First-principles data

KAgBr2 (P-3m1), on the lattice of KAgCl2
functional: DFT (LDA)
harmonic average of the effective mass of holes over crystal directions: 0.749 m₀

Cd4S3Te (Amm2, No. 38), +1% biaxial strain in the (010) plane
functional: Stillinger-Weber (force field)
strain energy Es: 1.902 meV per atom
half-trace of the in-plane stress tensor (compression negative): 1.122 GPa

Sr2MgReO6 (Fm-3m), +3.6% shear strain between [001] and [110]
functional: DFT-PBEsol
magnetization M: 0.09 μB/atom

NbSi6TaV (P2, No. 3)
functional: DFT-r2SCAN
remark: doubtful: the k-mesh, or the interpolation on it, may be too coarse
D(E) averaged from about 0.2 eV below to about 0.2 eV above EF: 0.404 states/eV per atom

BInN2 (P3m1, No. 156)
functional: revPBE
harmonic average of the effective mass of holes over crystal directions: 0.339 m₀

Re2S3Se (P-3m1)
functional: LDA (VWN)
D(E) averaged from about 0.4 eV below to about 0.4 eV above EF: 0.844 states/eV per atom

Mg3P2 (Pn-3m, No. 224), -0.75% biaxial strain in the (111) plane
functional: DFT-PBE
strain energy Es: 0.974 meV per atom
half-trace of the in-plane stress tensor (compression negative): -0.961 GPa

bronze-phase O2Ti, +3% biaxial strain in the (001) plane
functional: DFT (LDA)
remark: doubtful
harmonic average of the effective mass of holes over crystal directions: 4.549 m₀
experiment: unstrained O2Ti (anatase, I41/amd): hole mass 0.8 m_e (298 K)

Cl3I3Ti2 (Amm2, No. 38), +1% uniaxial strain along [100], other dimensions held
functional: optB88-vdW
maximum site-projected spin moment: 0.001 Bohr magnetons

FeMnNi9Pt (P4mm, No. 99), -2.4% biaxial strain in the (110) plane
functional: DFT-r2SCAN
D(E) averaged from about 0.4 eV below to about 0.4 eV above EF: 0.805 states/eV per atom
spin polarization P close to the Fermi level: -55.91 %
maximum site-projected spin moment: 3.538 Bohr magnetons

calcite-type BO3Sc (R-3c, No. 167), +3.6% shear strain between [0001] and [1-100]
functional: DFT-PBEsol
remark: doubtful: differences from other cells or methods may come from unequal k-meshes, smearings or other settings; without LO-TO splitting
highest optical phonon frequency at Γ: 1218 cm^-1

FeCo2Pt (Pmm2)
functional: MACE-MPA-0 (machine-learned potential)
volume: 12.7 Å³/atom

Ge3N8Si3 (R-3m, No. 166)
functional: PET-MAD-S 1.6+D3(BJ) (machine-learned potential)
volume: 8.9 Å³/atom

HfS4Zr, two-dimensional (2D) nanosheet, +2% uniaxial strain in its plane, at right angles to a shortest lattice vector
functional: DFT-PBE
cell length a: 3.655 Å
unit-cell edge length b: 6.477 Å
mean distance to the closest neighbouring atom: 2.565 Å
out-of-plane distance between the outermost atoms: 2.869 Å
shortest Zr–neighbor distance in the first coordination shell: 2.573 Å
maximum distance from Zr to its first-shell neighbors: 2.596 Å

SSeW (Cm, No. 8), -0.8% biaxial strain in the (100) plane
functional: DFT (LDA)
calculated band gap: 0.81 eV
experiment: SSeW (P3m1): optical gap 1.89 eV (film, 1 layer, 4 K, reflectance contrast and photoluminescence)

AgW2 (Fmmm, No. 69)
functional: DFT-PBEsol
volume: 16.0 Å³/atom

MoS4Sn (P-6m2, No. 187), -2.4% biaxial strain in the (0001) plane
functional: PBEsol0
calculated band gap: 1.43 eV

B2 ScRu (Pm-3m), -3% uniaxial strain along [110]
functional: DFT-PBEsol
mass density: 7.686 g/cm3
mean distance to the closest neighbouring atom: 2.697 Å
shortest Ru–neighbor distance in the first coordination shell: 2.697 Å
maximum distance from Ru to its first-shell neighbors: 2.777 Å
average transverse strain: 1.094 %
experiment: unstrained ScRu (B2, Pm-3m): density 7.4 g/cm³

Ru2Rh (C2/c), +1.2% uniaxial strain along [001]
functional: DFT (LDA)
calculated band gap: 0.00 eV

CdHgS2 (P3m1, No. 156)
functional: DFT-PBEsol
lowest Γ-point phonon frequency excluding acoustic modes (imaginary reported as negative): 32.73 cm^-1

O2PbSeZr (P4/mmm, No. 123), at 5 GPa
functional: GLLB-SC
remark: doubtful
harmonic average of the effective mass of holes over crystal directions: 0.185 m₀

N6Nb2Ta3V (Pm, No. 6), -1% biaxial strain in the (100) plane
functional: DFT-PBE
maximum distance from Nb to its first-shell neighbors: 2.288 Å
ε⊥ (normal to the (100) plane): 0.593 %

CGe5Si2 (P3m1, No. 156), +1.5% uniaxial strain along [11-20]
functional: DFT-PBEsol
strain energy Es: 1.700 meV per atom
σ_uniaxial (tensile > 0): 1.950 GPa

Ni7Pd (Pmmm, No. 47)
functional: SevenNet-0 (machine-learned potential)
volume: 11.4 Å³/atom